Calculated properties

BaPdO3 (space group P6_3/mmc, #194) by HSE06 -> formation enthalpy -1.4 eV/atom
CsKIn2F6 (space group R3) by GLLB-SC -> reciprocal of the direction-averaged inverse hole effective mass 2.242 m0
Na3TaF8 (space group C2/c, #15), +2% biaxial strain in the (100) plane by r2SCAN (remark: doubtful) -> CBM effective mass 7.43 m0
NbWS2Se2 (space group Pm, #6), +0.8% biaxial strain in the (001) plane by LDA -> near-Fermi-level density of states (DOS, window half-width ≈ 0.4 eV) 0.380 states/eV per atom
In4Al2PAs5 (space group P3m1, #156) by PBEsol (remark: without LO-TO splitting) -> highest Γ-point phonon frequency 417 cm⁻¹
BaSrPt (space group P4/nmm, #129) by PBEsol (remark: doubtful) -> average nearest-neighbour interatomic distance 3.088 angstrom, c lattice constant 7.951 angstrom
ordered W0.5Mo0.5S0.5Se1.5 (space group P2_1/m, #11) by rev-vdW-DF2 (remark: doubtful) -> CBM effective mass 0.81 m0
CsCl-type PdIn, +2.4% biaxial strain in the (110) plane by PBEsol -> reflectance R at λ = 589 nm 51.60 %, refractive index at a wavelength of 589 nm 1.826, optical constant k at λ = 589 nm 2.665, optical constant k at λ = 193 nm 2.196
GeAl2S4 (space group C2/m) by vdW-DF-cx -> CBM effective mass 0.22 m0
BaAuSeF (space group P4/nmm, #129) by revPBE0 -> calculated energy band gap 2.0 eV
Ir5Ni4 (space group I4/mmm, #139) by OFR2 -> calculated energy band gap 0.0 eV
TiCo (space group Pm-3m, #221), -2% biaxial strain in the (110) plane by LDA -> calculated energy band gap 0.0 eV [lab value: unstrained TiCo (Pm-3m): band gap = 0 eV (a metal, no gap)]
LiAgB2S4 (space group I-4) by HSE06 -> V/N 15 A^3/atom
C2H4N4 (space group P2_1/c, #14) by r2SCAN+rVV10 -> V/N 10 A^3/atom [lab value: volume = 10.49 Å³/atom (diffraction)]
C16H12O2 (space group P21) by r2SCAN+D3(BJ) (remark: doubtful) -> CBM effective mass 4.51 m0
BaGa2Se2Te2 (space group Cccm, #66) by PBEsol -> formation enthalpy -0.9 eV/atom
ScNi4Li (space group F-43m, #216) by SevenNet-l3i5 (machine-learned potential) -> speed of sound (longitudinal, polycrystalline) 5.955 km s⁻¹, isotropic aggregate V_S 3.079 km s⁻¹, Debye temperature from elastic constants 437.9 K
Pb2HgS2Te (space group I-4m2, #119) by r2SCAN -> reciprocal of the direction-averaged inverse hole effective mass 0.561 m0
NiAg3O6 (space group Cmmm, #65) by MS0 (remark: doubtful: it includes the strain energy of another functional's geometry) -> formation enthalpy -0.2 eV/atom
MgTaO2 (space group C2/m) by r2SCAN -> near-Fermi-level density of states (DOS, window half-width ≈ 0.2 eV) 0.204 states/eV per atom, ⟨v_F⟩ 7.150 10⁵ m/s
C6H4ClNO (space group P2_1, #4) by LDA (remark: doubtful: it includes the strain energy of another functional's geometry) -> formation enthalpy 0.0 eV/atom
ordered PbZnS1.5Te0.5 (space group Amm2, #38), on the lattice of Pb2Cd2S3Te by SG4 -> reciprocal of the direction-averaged inverse hole effective mass 0.657 m0
ordered TiTa0.5Nb0.5RuAl5 (space group I4/mmm, #139) by GAM -> formation enthalpy -0.3 eV/atom
NiGaSe2 (space group P-4m2, #115), at 1.5 GPa by r2SCAN -> unit-cell edge length a 3.804 angstrom, c lattice constant 5.651 angstrom, theoretical density 5.816 g/cc, average nearest-neighbour interatomic distance 2.337 angstrom, distance from gallium to the closest atom in its first coordination shell 2.438 angstrom, longest Ga–neighbour distance in the first coordination sphere 2.438 angstrom
PdSi2 (space group I4/mmm, #139) by PET-MAD-S 1.6 (machine-learned potential) (remark: doubtful: it relaxed to a cell whose proportions differ from the given one's by over 8%) -> formation enthalpy 0.1 eV/atom
ordered WS0.5Se1.5 (space group P3m1, #156) by HSE12 -> calculated minimum vertical band gap 1.815 eV
BeFeSi (space group I4mm) by PBEsol -> softest optical mode frequency at q = 0 (negative if unstable) 332.5 cm⁻¹
Ti2BiSb3 (space group Fmm2) by PET-OMAD-S (machine-learned potential) -> formation enthalpy -0.4 eV/atom
SiO2 (space group P6_222, #180), -1.6% uniaxial strain along [0001] by optB88-vdW -> strain-induced change in total energy 0.999 meV per atom, longitudinal stress in uniaxial tension (+) or compression (−) -1.452 GPa
CdPt5Pd2 (space group I4/mmm, #139) by HSE06 -> near-Fermi-level density of states (DOS, window half-width ≈ 0.2 eV) 0.664 states/eV per atom
C2H6Mg (space group P2_1/c, #14), on the lattice of C2H6Zn by r2SCAN+D3(BJ)-ATM+SOC -> calculated energy band gap 3.1 eV
PtNi2Si4 (space group R-3m, #166) by GFN1-xTB (tight binding) -> G_VRH 28.22 GPa, Young's modulus E in the Hill approximation 76.30 GPa, second-order elastic constant C11 144.6 GPa, second-order elastic constant C12 94.81 GPa, second-order elastic constant C13 48.61 GPa, second-order elastic constant C33 118.6 GPa